DFT results

Y2CuGa in P4/mmm; r²SCAN; electronic density of states near the Fermi level (within about 0.4 eV) 0.615 states/eV per atom
chalcopyrite zinc germanium nitride(110), slab thickness = 4.8 Å; HSE06; calculated min. direct gap 2.619 eV; vs measured: bulk ZnGeN2 (Pna21): band gap 3.2 eV (powder, diffuse reflectance at room temperature)
Th3P4-type zirconium(IV) nitride, point defect Rh_Zr, 8.33% Rh-doped; AK13; calculated maximum gap around the Fermi energy 0.859 eV; calculated occupied-unoccupied gap 0.000 eV; vs measured: undoped Zr3N4 (cubic (c-Zr3N4), I-43d): band gap 1.6 eV
Ni2Pd4AgBi in P4/mmm; r²SCAN; calculated band gap 0.00 eV
Zr4CN3 in P-3m1; PET-OMat-S (machine-learned potential); arithmetic mean of the Voigt and Reuss shear moduli 140.2 GPa; polycrystalline Young's modulus (Hill) 348.7 GPa; elastic stiffness constant C11 431.8 GPa; elastic stiffness constant C12 134.5 GPa; elastic stiffness constant C13 105.1 GPa; elastic stiffness constant C33 490.9 GPa
Sr2Cu2SSeF2 in P4mm, neutral point defect Vac_F, 32-atom simulation cell, with respect to the elemental phases; r²SCAN; formation enthalpy 6.81 eV
ordered Sn0.1Ge0.3Si0.6 in Imm2, neutral point defect Vac_Ge (site 3 of 3), 30-atom simulation cell, with respect to the elemental phases; HSE06 (remark: doubtful: it includes the strain energy of another functional's geometry); formation enthalpy 1.50 eV
CaTi2O4 in Cmcm, point defect Mg_Ca, 1 out of 6; PBEsol; electronic density of states near the Fermi level (within about 0.4 eV) 0.411 states/eV per atom
TaTi2Si3 in P2/m, neutral point defect Vac_Si (next to 4 Si, 4 Ta and 4 Ti), 36-site supercell; r²SCAN; mean radial displacement of the defect's first coordination shell (positive outward) -0.055 Å; displacement d_max of the most displaced host atom 0.463 Å
Mg3IrCu2 in P-3m1, neutral point defect Cu_Mg (next to 5 Cu and 3 Ir), 48-site supercell; mBEEF; electronic density of states near the Fermi level (within about 0.4 eV) 0.312 states/eV per atom
Ag3PTe4 in Pmn21, point defect Br_Te (site 3 of 3), 6.25% Br-doped; HSE06 (remark: doubtful); calculated maximum gap around the Fermi energy 0.615 eV
Sr5Nb2V2O15 in P3m1; PBEsol (remark: doubtful); hole conductivity effective mass (directional harmonic mean) 1.487 mₑ
Cs2PdSeTe in Imm2; r²SCANh; calculated maximum gap around the Fermi energy 1.694 eV; calculated occupied-unoccupied gap 1.694 eV
Sc4PdNi2Cu in R-3m, point defect Zn_Pd, 1 out of 4; r²SCAN+SOC (remark: doubtful: it includes the strain energy of another functional's geometry); ΔE_sub 1.07 eV
Bi5SbSe3Te6 in Cm, sheet, 2 layers; rVV10; energy of cleavage 0.40 J/m²
Ba3WO6 in C2/m, Sr substituting for Ba (5-fold site), 1 in 12; DD-r²SCANH; calculated maximum gap around the Fermi energy 4.995 eV; calculated occupied-unoccupied gap 4.995 eV
Zn2Al3InSi2N8 in C2; r²SCAN; average volume per atom 10.9 Å³/atom
molybdenum mononitride in P63/mmc, point defect Ta_Mo (site 2 of 2), 1 out of 16; HSE06; electronic density of states near the Fermi level (within about 0.4 eV) 0.285 states/eV per atom
LaRhGe2 in Cmcm, (001) surface, 4.3 Å film; HISS (remark: doubtful: it includes the strain energy of another functional's geometry); E_surf 1.30 J/m²
Ti6PtGe2 in P-62m, (10-10) surface, 18.6 Å film; GAM (remark: doubtful: it includes the strain energy of another functional's geometry); E_surf 2.44 J/m²
Hf6SnC(11-20) in R-3, slab thickness = 4.2 Å; PBEsol; vacuum work function 3.62 eV
CdHg6ZnSe8 in P-42m, neutral point defect Se_Hg (site 3 of 3), 32-atom simulation cell, with respect to the elemental phases; PBEsol; formation enthalpy 1.71 eV
Sc3Zn4Si2 in P-62m; WC; heat of formation -0.67 eV atom⁻¹
B2 NiAl in Pm-3m, Ir substituting for Al, 1 in 16; r²SCAN; ΔE_sub 1.29 eV